Simulation summary

crystal & space group & case & observed & theory & result \\
\hline
CsSnSb & P63mc & - & - & r²SCAN+rVV10 & volume per atom 40.7 Å3/atom \\
LaAu$_{2}$ & I4/mmm & - & - & r²SCAN+rVV10 & total magnetic moment per atom 0.00 μ_B/atom \\
PtGa & P63/mmc & - & - & r²SCAN & crystallographic density D$_{x}$ 13.04 g/cm3; E$_{coh}$ 4.97 eV per atom; DOS at E$_{F}$ 0.228 per eV per atom \\
CaAg2 & Fd-3m & - & CaAg2 (KHg2 type, Imma): formation enthalpy = -72.31 kJ/mol (solution calorimetry) & r²SCAN & formation energy -0.25 eV per atom \\
W$_{2}$ReOs$_{4}$BeB$_{2}$ & P4/mbm & - & - & r²SCAN & reflectivity at 58.4 nm (TDDFT) 42.1 %; reflectivity at 30.4 nm (TDDFT) 0.78 %; TDDFT absorption depth at 58.4 nm 4.4 nm; TDDFT absorption depth at 30.4 nm 20.4 nm \\
TcIr$_{2}$ & P2/m & - & - & r²SCAN & calculated energy gap 0.00 eV \\
Li$_{4}$Au$_{2}$InSn & R3m & - & - & r²SCAN & principal plasma energy ratio ħω_p,mid/ħω_p,max 1 \\
TiH2 & P63/mmc & no spin & TiH2 (phase not stated): density = 3.75 g/cm³ (298 K), cohesive energy = 3.59 eV per atom & r²SCAN & crystallographic density D$_{x}$ 3.86 g/cm3; E$_{coh}$ 3.57 eV per atom; DOS at E$_{F}$ 0.238 per eV per atom \\
Nb$_{9}$Pd & R$\bar{3}$m & - & - & rev-vdW-DF2 & crystallographic density D$_{x}$ 8.93 g/cm3; DOS at E$_{F}$ 1.00 per eV per atom \\
BiMnTe$_{2}$I & P3m1 & - & - & HSE06 & calculated energy gap 1.65 eV \\
Pb$_{3}$Ti$_{2}$O$_{7}$ & Imm2 & - & - & r²SCAN+rVV10 & crystallographic density D$_{x}$ 8.30 g/cm3; energy above the lowest-energy combination of other phases 38 meV atom⁻¹; E$_{coh}$ 5.60 eV per atom \\
CoPdTe$_{4}$ & C2/m & - & - & r²SCAN+rVV10 & volume per atom 23.6 Å3/atom \\
NaMg$_{4}$GaP$_{4}$ & C2/m & - & - & LAK & volume per atom 19.9 Å3/atom \\
SrHgSeS & Cm & - & - & r²SCANh & volume per atom 31.0 Å3/atom \\
KIr$_{2}$P$_{2}$ & I4/mmm & - & - & r²SCAN & smallest principal value of the plasma frequency tensor 1.32 eV; maximum plasma frequency over all directions 4.23 eV; root-mean-square Fermi speed ⟨v_F²⟩^(1/2) 6.65 10⁵ m/s; product of bulk resistivity and electron mean free path 26.3 10⁻¹⁶ Ω m²; best-axis resistivity scaling figure of merit ρ$_{0}$ × λ 18.4 10⁻¹⁶ Ω m²; ρλ along the worst axis 184.1 10⁻¹⁶ Ω m² \\
Tc$_{3}$C & P6$_{3}$/mmc & - & - & r²SCAN & volume per atom 12.2 Å3/atom \\
ScCoC & P4$_{2}$/mmc & - & - & r²SCAN & volume per atom 13.0 Å3/atom \\
LiPbSeBr & P4/nmm & - & - & r²SCAN & average electron effective mass 0.24 mₑ \\
Rb$_{2}$SnO$_{2}$ & P2$_{1}$2$_{1}$2$_{1}$ & - & - & the Bethe-Salpeter equation (on r²SCAN's bands) & Bethe-Salpeter binding energy E$_{b}$ of the first singlet exciton 0.631 eV; energy offset ΔE of the lowest optically bright exciton from the lowest singlet state 0.000 meV; energy of the first non-dark singlet exciton relative to the lowest singlet 0.000 meV; total oscillator strength of the first bright excitonic transition 1.03 per nm³; f$_{osc}$ (first bright exciton, optimal polarization) 3.1 per nm³; ΔE$_{ST}$ 512.5 meV \\
HgCrO4 & P21/c & - & - & r²SCAN+rVV10 & formation energy -1.35 eV per atom \\
NaAs & P2$_{1}$2$_{1}$2$_{1}$ & - & - & r²SCAN+rVV10 & total magnetic moment per atom 0.00 μ_B/atom \\
Rb$_{2}$Te & Pnma & - & Rb2Te (phase not stated): band gap = 3.3 eV & HSE06+D3 & calculated energy gap 2.72 eV \\
LiBa$_{2}$AlS$_{4}$ & P2$_{1}$/m & - & - & r²SCAN+rVV10 & total magnetic moment per atom 0.00 μ_B/atom \\
Na$_{2}$Ge$_{2}$AsP & R3m & - & - & GGA-PBE & crystallographic density D$_{x}$ 3.50 g/cm3; energy above the lowest-energy combination of other phases 16 meV atom⁻¹; E$_{coh}$ 2.95 eV per atom \\
Rb$_{3}$Nb$_{2}$O$_{6}$ & I4/mmm & - & - & isotropic Eliashberg theory in PBEsol & isotropic Eliashberg T$_{c}$ 0.0 K \\
Li2Ag3 & R-3m & - & - & r²SCAN & phonon-limited resistivity at room temperature along the most conductive direction (r2SCAN) 4.19 micro-ohm cm; resistivity anisotropy ρ$_{max}$/ρ$_{min}$ (r2SCAN) 2.53; electrical resistivity due to phonon scattering at 77 K, calculated with Ziman's formula and the r2SCAN functional 0.87 micro-ohm cm; temperature coefficient of resistivity (TCR) due to electron-phonon scattering at room temperature, calculated with r2SCAN 0.368 % per K; τ$_{Drude}$ (300 K, r2SCAN) 15.4 fs; intraband plasma energy at the r2SCAN level 7.78 eV \\
Cs$_{2}$PdS$_{2}$ & Immm & - & - & DD-r²SCANH with spin-orbit coupling & offset of the lowest direct gap above the band gap computed with DD-r²SCANH 0.44 eV \\
SnF$_{2}$ & C2/c & - & - & r²SCAN & total magnetic moment per atom 0.00 μ_B/atom \\
Sr2Tl2N & Pmmn & - & - & rev-vdW-DF2 & calculated energy gap 0.00 eV \\
BaSn$_{2}$BrF$_{5}$ & P4mm & - & - & r²SCAN & crystallographic density D$_{x}$ 5.50 g/cm3; energy above the lowest-energy combination of other phases 21 meV atom⁻¹; E$_{coh}$ 4.35 eV per atom \\
Bi$_{4}$HgSe$_{7}$ & C2/m & - & - & HSE06 with spin-orbit coupling & difference between the direct and fundamental band gaps (HSE06+SOC) 0.02 eV; spin–orbit lowering of the HSE06 gap E$_{g}$ 0.67 eV \\
ZrTiS$_{6}$ & Pm & - & - & HSE06+D3 & total magnetic moment per atom 0.00 μ_B/atom \\